- Li2HfCl6 [R-3]: HSE06+D3 calculated energy gap 5.40 eV
- orthorhombic Cs₇CuPt₄Br₈Cl₁₆ [Cmm2, orthorhombic]: HSEsol calculated energy gap 1.61 eV
- trigonal MnReSbO₇ [P3̄, trigonal]: r²SCAN+U+rVV10 shear modulus μ 30 GPa, tensile modulus 76 GPa
- tetragonal NbGeAs [P4/nmm, tetragonal]: r²SCAN+rVV10 magnetic moment per atom 0.00 μB/atom
- orthorhombic Mn₇C₃ [Pnma, orthorhombic]: DFT (r2SCAN) magnetic moment per atom 0.00 μB/atom
- tetragonal Lu₇Pt₁₆Cu₈Si [P4/mmm, tetragonal]: DFT (r2SCAN) bulk elastic modulus 175 GPa
- monoclinic Na₁₅Mg₄Al₇Sn₄O₃₀ [C2, monoclinic]: DFT (r2SCAN) magnetic moment per atom 0.00 μB/atom
- Mg3Ga6Al4Sn3P16 [P-43n]: derived from HSE06, and from the study of doping limits (r²SCAN, against HSE06's band edges) energy difference between the n-type and p-type doping limits 0.59 eV
- (101̄1) rhombohedral CrZr₁₅O₆N₁₈ surface [R3, rhombohedral], spin-unpolarized: DFT (r2SCAN) E_surf 1.49 J/m²
- Zr3Te2 [I4/mmm]: DFT (r2SCAN) ΔH_f -0.84 eV atom⁻¹
- tetragonal CsPtGa₄Sn₂ [P4/mmm, tetragonal]: DFT (r2SCAN) shear modulus μ 16 GPa, tensile modulus 41 GPa
- triclinic K₁₆Cd₈OTe₁₅ [P1̄, triclinic]: r²SCAN+rVV10 calculated density 3.95 g/cm³, energy above the convex hull of competing phases 24 meV atom⁻¹, cohesive energy 2.68 eV atom⁻¹
- monoclinic Y₂RhIrW₂O₁₂ [Pc, monoclinic]: hybrid DFT (HSE06) calculated energy gap 2.11 eV
- orthorhombic Li₂MgBr₄ [Fmmm, orthorhombic]: r²SCAN+rVV10 hole self-trapping energy 0.60 eV, depth of the in-gap state of the self-trapped hole 1.91 eV, hole polaron hopping barrier 0.10 eV
- chalcopyrite AgInS₂: r²SCAN+rVV10 calculated density 4.91 g/cm³, cohesive energy 3.53 eV atom⁻¹ [observed: density = 5 g/cm³ (chalcopyrite, low-temperature form)]
- tetragonal ordered Hg₀.₈Cd₀.₂Se [I4̄m2, tetragonal]: hybrid DFT (HSE06) calculated energy gap 0.12 eV
- (130) orthorhombic La₂NiN surface [Cmcm, orthorhombic], spin-unpolarized: DFT (r2SCAN) E_surf 1.00 J/m²
- orthorhombic BaSi [Pnma, orthorhombic]: DFT (r2SCAN) atomic volume 31.3 Å³ per atom [observed: BaSi (Cmcm): volume = 30.97 Å³/atom (diffraction)]
- Tl2ReTc3O16 [P-1]: G0W0 from r²SCAN calculated E_g (G0W0) 4.00 eV
- tetragonal KB₅C [P4mm, tetragonal]: r²SCAN+rVV10 shear modulus μ 133 GPa, tensile modulus 312 GPa
- trigonal TaMoC [P3̄m1, trigonal]: DFT (r2SCAN) atomic volume 13.1 Å³ per atom
- Ti12SiO4N12 [I-43m], face: (1 0 0): a learned potential, on slabs that it relaxed and DFT didn't ⟨γ⟩_Wulff (MLIP-relaxed slabs, not DFT-relaxed) 1.37 J/m², surface area share of the dominant form in the equilibrium morphology (slabs relaxed by ML potential, not DFT) 100 %, flatness of the Wulff construction from slabs optimized with a machine-learned interatomic potential and not with DFT 1, Wulff shape elongation (MLIP-relaxed slabs, no DFT relaxation) 1, Wulff shape sphericity (MLIP-relaxed slabs, no DFT relaxation) 0.81, Wulff area fraction of {100} from slabs relaxed with a machine-learned potential and not with DFT 100 %
- V2Mo2C3 [C2/m]: DFT (r2SCAN) bulk elastic modulus 254 GPa
- monoclinic Al₃CrO₆ [P2₁/m, monoclinic]: r²SCAN+U atomic volume 9.7 Å³ per atom
- rhombohedral Pd₂Pt₃Hg₂Bi₄ [R3̄m, rhombohedral]: DFT (r2SCAN) atomic volume 22.7 Å³ per atom
- monoclinic Sr₈Cu₄(NO₄)(AsO₄)₇ [Pm, monoclinic]: r²SCAN+U calculated energy gap 2.30 eV
- monoclinic Ba₂ZrTiS₆ [P2₁/c, monoclinic]: r²SCAN+rVV10 calculated density 4.29 g/cm³, cohesive energy 5.41 eV atom⁻¹
- In6RuSi2O8 [Fm-3m]: hybrid DFT (HSE06) calculated energy gap 1.01 eV
- tetragonal K₂MgSiTe₄ [I4̄2m, tetragonal]: hybrid DFT (HSE06) calculated min. direct gap 2.03 eV, calculated SOC-corrected band gap 1.89 eV
- tetragonal scheelite BiVO4 [I41/a]: DFT (r2SCAN) shear modulus μ 47 GPa, tensile modulus 126 GPa
- orthorhombic Ag₂Pd₂O₇ [Pmmm, orthorhombic]: DFT (r2SCAN) calculated density 5.88 g/cm³, energy above the convex hull of competing phases 152 meV atom⁻¹, cohesive energy 3.26 eV atom⁻¹, DOS at E_F 0.32 per eV per atom
- (112̄6) rhombohedral Ba₃BeO₄ surface [R3̄c, rhombohedral]: DFT (r2SCAN) E_surf 0.74 J/m²